Calculated properties

We ran optB88-vdW on rhombohedral NaAg2YCl6 [R3, No. 146] (remark: doubtful) and found that its hole effective mass (harmonic mean over directions) is 2.516 m_e.

We ran LDA on hexagonal Nb4GaC2P [P-6m2, No. 187] (at 3 GPa) and found that its DOS near EF (about ±0.2 eV) is 0.373 states/eV per atom.

We ran OFR2 on Sn3Pb6Si5 [R3m] (remark: doubtful: it includes the strain energy of another functional's geometry) and found that its E_form is 0.33 eV atom⁻¹.

When MnS5F [C2] is calculated with rev-vdW-DF2, the lattice parameter a is 5.384 Å, the b lattice parameter is 14.53 Å, the lattice constant c is 4.214 Å, the crystal density is 2.849 g/cc, the average nearest-neighbor distance ⟨dNN⟩ is 2.040 Å and the conventional unit-cell parameter β is 124.1 deg.

When triclinic C12H10Cl2HgN2O4 [P-1, No. 2] is calculated with PET-OMat-S+D3(BJ) (machine-learned potential), the volume is 11.3 A^3/atom. Experimentally, C12H10Cl2HgN2O4 (P-1) has a volume of 11.63 Å³/atom (298 K, diffraction).

When monoclinic C2H2N6O4 [P2_1/c, No. 14] (at 4 GPa) is calculated with DD-PBE0, the computed minimum direct band gap is 6.201 eV.

We ran PBEsol on Nb3Co8Pt [P3m1] (at 6 GPa) and found that its DOS near EF (about ±0.4 eV) is 1.282 states/eV per atom, its degree of spin polarisation around EF is -5.90 % and its largest single-site spin moment (m_max) is 0.573 μ_B.

When cubic ScSi2 [Fm-3m, No. 225] is calculated with HSE06, the computed E_gap is 0.00 eV.

We ran HSE06 on monoclinic Cd5Hg2STe6 [Cm, No. 8] (+2.4% biaxial strain in the (001) plane) and found that its longest center-to-vertex distance in the Te coordination polyhedron is 2.913 Å and its lattice strain perpendicular to the (001) planes is -2.743 %.

We ran r²SCAN on orthorhombic VFeCoNi [Pmmm, No. 47] (remark: doubtful) and found that its net magnetic moment μ is 0.46 Bohr magnetons per atom.

We ran PBEsol on orthorhombic PtCo2PdNi4 [Pmmm, No. 47] (+1% uniaxial strain along [100], other dimensions held) and found that its DOS near EF (about ±0.2 eV) is 1.463 states/eV per atom, its degree of spin polarisation around EF is -76.81 %, its largest single-site spin moment (m_max) is 1.796 μ_B, its elastic strain energy is 1.059 meV/atom and its uniaxial stress (+ tensile, − compressive) is 3.054 GPa.

We ran PBEsol on cubic Sr3NiO [Pm-3m, No. 221] and found that its Voigt-Reuss-Hill Poisson ratio ν_VRH is 0.265, its longitudinal sound velocity vl (polycrystalline) is 4.203 km s⁻¹, its transverse acoustic velocity vT in polycrystalline form is 2.377 km s⁻¹ and its θD from the mean sound velocity is 269.3 K.

When HfZr2TiTe8 [P2/m] is calculated with rVV10, the volume is 30.5 A^3/atom.

When orthorhombic PbSe [Cmcm, No. 63] (on the lattice of PbS) is calculated with vdW-DF-C09, the effective mass of electrons is 0.16 m_e. In the lab, unstrained PbSe (Fm-3m) shows an electron mass of 0.3 m_e (average weighted mass).

We ran DD-PBE0 on triclinic C14H14Cl2ZnN2O [P-1, No. 2] and found that its computed E_gap is 4.00 eV.

When Nb2WCo4Cu [Pmmm] is calculated with TM (remark: doubtful: it includes the strain energy of another functional's geometry), the E_form is 0.01 eV atom⁻¹.

We ran rev-vdW-DF2 on triclinic ordered TiSe1.5Te0.25S0.25 [P1, No. 1] and found that its DOS near EF (about ±0.4 eV) is 0.363 states/eV per atom.

We ran SevenNet-0 (machine-learned potential) on orthorhombic Rb2AgCl [Cmcm, No. 63] and found that its lowest ω_opt(Γ) (< 0 if imaginary) is 33.03 cm⁻¹.

When LaCuO3 [R-3c] (+1% biaxial strain in the (0001) plane) is calculated with PBEsol (remark: doubtful), the average of the two in-plane principal stresses (tension taken as positive) is 2.645 GPa.

We ran HSE06 on rhombohedral CsTmO2 [R-3m, No. 166] and found that its DOS near EF (about ±0.2 eV) is 0.805 states/eV per atom, its degree of spin polarisation around EF is -100 % and its largest single-site spin moment (m_max) is 1.944 μ_B.

We ran r²SCAN on L12 Pt3Sn [Pm-3m, No. 221] (+5.4% shear strain between [110] and [001]) and found that its average nearest-neighbor distance ⟨dNN⟩ is 2.792 Å, its minimum distance from Pt to its nearest neighbors is 2.792 Å and its longest center-to-vertex distance in the Pt coordination polyhedron is 2.901 Å.

When tetragonal AuZn5 [P4/mmm, No. 123] is calculated with PBEsol, the DOS near EF (about ±0.2 eV) is 0.284 states/eV per atom and the energy per atom referenced to the Cmmm structure is 48.71 meV/atom.

When Ga4B3P7 [R3] is calculated with MACE-MPA-0 (machine-learned potential), the arithmetic mean of the Voigt and Reuss shear moduli is 47.52 GPa, the E_Hill is 121.5 GPa, the elastic stiffness coefficient c11 is 163.0 GPa, the elastic stiffness coefficient c12 is 59.15 GPa, the elastic stiffness coefficient c13 is 50.65 GPa and the elastic stiffness coefficient c33 is 177.0 GPa.

We ran HSE06 on trigonal Li2Ta2SeO3 [P3m1, No. 156] and found that its volume is 11.5 A^3/atom.

When orthorhombic MnPb4 [Fmmm, No. 69] (+2% biaxial strain in the (001) plane) is calculated with r²SCAN (remark: not the ground state), the net magnetic moment μ is 0.00 Bohr magnetons per atom.

When trigonal Mn3STe2 [P3m1, No. 156] is calculated with HSE06, the largest single-site spin moment (m_max) is 4.558 μ_B.

We ran r²SCAN on Zn3N2 [Fmmm] (-3.6% uniaxial strain along [001], other dimensions held) and found that its DOS near EF (about ±0.2 eV) is 0.048 states/eV per atom, its elastic strain energy is 16.96 meV/atom and its uniaxial stress (+ tensile, − compressive) is -13.87 GPa.

When trigonal InSbSe2Te [P3m1, No. 156] is calculated with r²SCAN+D3(BJ), the bulk modulus is 35 GPa.

We ran CHGNet 0.3.0 (machine-learned potential) on orthorhombic Zn2OS [Pmmn, No. 59] and found that its volume is 14.1 A^3/atom.

We ran GLLB-SC on ZrO2 [P42/nmc] (+1.5% shear strain between [001] and [110]) and found that its effective mass of electrons is 1.03 m_e.

We ran PET-OMat-S (machine-learned potential) on YRuPd [Imma] (remark: without LO-TO splitting) and found that its maximum zone-center phonon frequency (no LO-TO splitting) is 256 cm⁻¹.

We ran r²SCAN on Ti2PtNiSi2 [R3m] (+2.4% uniaxial strain along [11-20]) and found that its median optical transition energy is 2.933 eV, its elastic strain energy is 5.943 meV/atom and its uniaxial stress (+ tensile, − compressive) is 5.309 GPa.